Calculated properties

## diamond cubic Sn, -2.4% uniaxial strain parallel to [110]
WC results
density of states within about 0.2 eV of the Fermi level: 0.080 states/eV per atom

## RuNiSi2 [P4/mmm]
r2SCAN results
density of states within about 0.2 eV of the Fermi level: 0.300 states/eV per atom
mean Fermi velocity: 5.058 10⁵ m/s

## β1-ZnNi [No. 123]
PBEsol results
density of states within about 0.2 eV of the Fermi level: 0.294 states/eV per atom
mean Fermi velocity: 7.803 10⁵ m/s
shear modulus (Hill average): 70.46 GPa
Young's modulus (Hill average): 186.1 GPa
elastic constant C11: 261.3 GPa
elastic constant C12: 100.2 GPa

## Rh-Ag-Cu compound RhAgCu$_2$ [No. 123], using the NiAgCu$_2$ cell parameters
PBEsol results
density of states within about 0.2 eV of the Fermi level: 0.706 states/eV per atom
mean Fermi velocity: 3.854 10⁵ m/s
Drude plasma energy (mean over directions): 5.359 eV
Drude plasma energy (in the basal plane): 5.524 eV
Drude plasma energy (along c): 5.013 eV
resistivity times mean free path, ρλ (mean over directions): 8.085 10⁻¹⁶ Ω m²

## rock-salt YAs [No. 225]
r2SCAN results
density of states within about 0.2 eV of the Fermi level: 0.078 states/eV per atom

## WGeC$_2$ [No. 156]
RPBE results
density of states within about 0.2 eV of the Fermi level: 0.230 states/eV per atom
mean Fermi velocity: 5.271 10⁵ m/s

## hcp Sc [P63/mmc]
PBEsol results
density of states within about 0.2 eV of the Fermi level: 1.940 states/eV per atom
mean Fermi velocity: 2.365 10⁵ m/s
Drude plasma energy (mean over directions): 3.936 eV
Drude plasma energy (in the basal plane): 3.218 eV
Drude plasma energy (along c): 5.077 eV
resistivity times mean free path, ρλ (mean over directions): 8.740 10⁻¹⁶ Ω m²

## C15 Ir$_2$Sr, -1.5% (001) biaxial strain
PBEsol results
density of states within about 0.2 eV of the Fermi level: 1.004 states/eV per atom
Drude plasma energy (mean over directions): 3.414 eV
Drude plasma energy (in the basal plane): 3.538 eV
Drude plasma energy (along c): 3.152 eV
resistivity times mean free path, ρλ (mean over directions): 14.08 10⁻¹⁶ Ω m²
resistivity times mean free path, ρλ (in the basal plane): 12.74 10⁻¹⁶ Ω m²

## B1 NbC, at p = 2.5 GPa
PBE results
density of states within about 0.2 eV of the Fermi level: 0.377 states/eV per atom
mean Fermi velocity: 7.872 10⁵ m/s
Drude plasma energy (mean over directions): 7.360 eV
resistivity times mean free path, ρλ (mean over directions): 7.229 10⁻¹⁶ Ω m²

## Ti2AlC MAX phase [P63/mmc], +2% biaxial strain in the (0001) plane, other dimensions held
r2SCAN results
density of states within about 0.2 eV of the Fermi level: 0.319 states/eV per atom
energy relative to the unstrained cell: 12.88 meV/atom
mean in-plane stress, positive in tension: 7.146 GPa

## Ti-Ru-Al compound Ti$_2$RuAl [No. 123], using the Ti$_2$RuCu cell parameters
PBE+SOC results
density of states within about 0.2 eV of the Fermi level: 0.874 states/eV per atom
mean Fermi velocity: 2.364 10⁵ m/s

## fluorite-type LaH$_2$ [No. 225], -1% (001) biaxial strain
r2SCAN results
density of states within about 0.2 eV of the Fermi level: 0.302 states/eV per atom
mean Fermi velocity: 5.363 10⁵ m/s
Drude plasma energy (mean over directions): 3.996 eV
Drude plasma energy (in the basal plane): 4.033 eV
Drude plasma energy (along c): 3.921 eV
resistivity times mean free path, ρλ (mean over directions): 17.21 10⁻¹⁶ Ω m²
lab value: LaH2 (Fm-3m): plasma energy = 3.88 eV (film, ellipsometry)

## barium silicide BaSi$_4$ [No. 139], using the BaAl$_4$ cell parameters
RPBE results
remark: doubtful
density of states within about 0.2 eV of the Fermi level: 0.394 states/eV per atom

## hcp Re [No. 194], +2.4% (0001) biaxial strain
AM05 results
density of states within about 0.2 eV of the Fermi level: 0.909 states/eV per atom
Drude plasma energy (mean over directions): 7.217 eV
Drude plasma energy (in the basal plane): 6.652 eV
Drude plasma energy (along c): 8.232 eV
resistivity times mean free path, ρλ (mean over directions): 5.934 10⁻¹⁶ Ω m²
resistivity times mean free path, ρλ (in the basal plane): 6.745 10⁻¹⁶ Ω m²

## TaSiC2 [P-4m2]
PBEsol results
density of states within about 0.2 eV of the Fermi level: 0.506 states/eV per atom
mean Fermi velocity: 4.176 10⁵ m/s
shear modulus (Hill average): 58.05 GPa
Young's modulus (Hill average): 159.2 GPa
elastic constant C11: 362.4 GPa
elastic constant C12: 95.33 GPa

## LaRu2P2 [I4/mmm]
r2SCAN results
density of states within about 0.2 eV of the Fermi level: 0.451 states/eV per atom

## Rh-Al compound RhAl [No. 194]
PBEsol results
density of states within about 0.2 eV of the Fermi level: 0.661 states/eV per atom
shear modulus (Hill average): 75.79 GPa
Young's modulus (Hill average): 200.7 GPa
elastic constant C11: 282.5 GPa
elastic constant C12: 102.4 GPa
elastic constant C13: 152.3 GPa

## TaCo3 [Pm-3m], on the lattice of TaIr3
LDA results
density of states within about 0.2 eV of the Fermi level: 1.166 states/eV per atom
mean Fermi velocity: 1.937 10⁵ m/s
spin polarisation near the Fermi level: -73.14 %
largest spin moment on one atom: 0.756 μB

## lutetium cadmium germanide LuCdGe [No. 186]
WC results
density of states within about 0.2 eV of the Fermi level: 0.329 states/eV per atom

## rock-salt LaS [Fm-3m], +1% biaxial strain in the (001) plane
r2SCAN results
density of states within about 0.2 eV of the Fermi level: 0.574 states/eV per atom
mean Fermi velocity: 6.991 10⁵ m/s
Drude plasma energy (mean over directions): 5.730 eV
Drude plasma energy (in the basal plane): 5.678 eV
Drude plasma energy (along c): 5.833 eV
resistivity times mean free path, ρλ (mean over directions): 11.46 10⁻¹⁶ Ω m²

## Au-Ag-In compound AuAgIn [No. 216]
MS2 results
density of states within about 0.2 eV of the Fermi level: 0.396 states/eV per atom
mean Fermi velocity: 11.21 10⁵ m/s

## rock-salt TiC, -0.8% (110) biaxial strain
PBEsol results
density of states within about 0.2 eV of the Fermi level: 0.149 states/eV per atom
Drude plasma energy (mean over directions): 3.590 eV
resistivity times mean free path, ρλ (mean over directions): 23.90 10⁻¹⁶ Ω m²
energy relative to the unstrained cell: 2.278 meV/atom
mean in-plane stress, positive in tension: -4.705 GPa

## Cu-Al compound CuAl [No. 198]
PBEsol results
remark: doubtful
density of states within about 0.2 eV of the Fermi level: 0.214 states/eV per atom

## Ag-Sn compound AgSn [No. 141]
LDA results
density of states within about 0.2 eV of the Fermi level: 0.341 states/eV per atom
mean Fermi velocity: 10.80 10⁵ m/s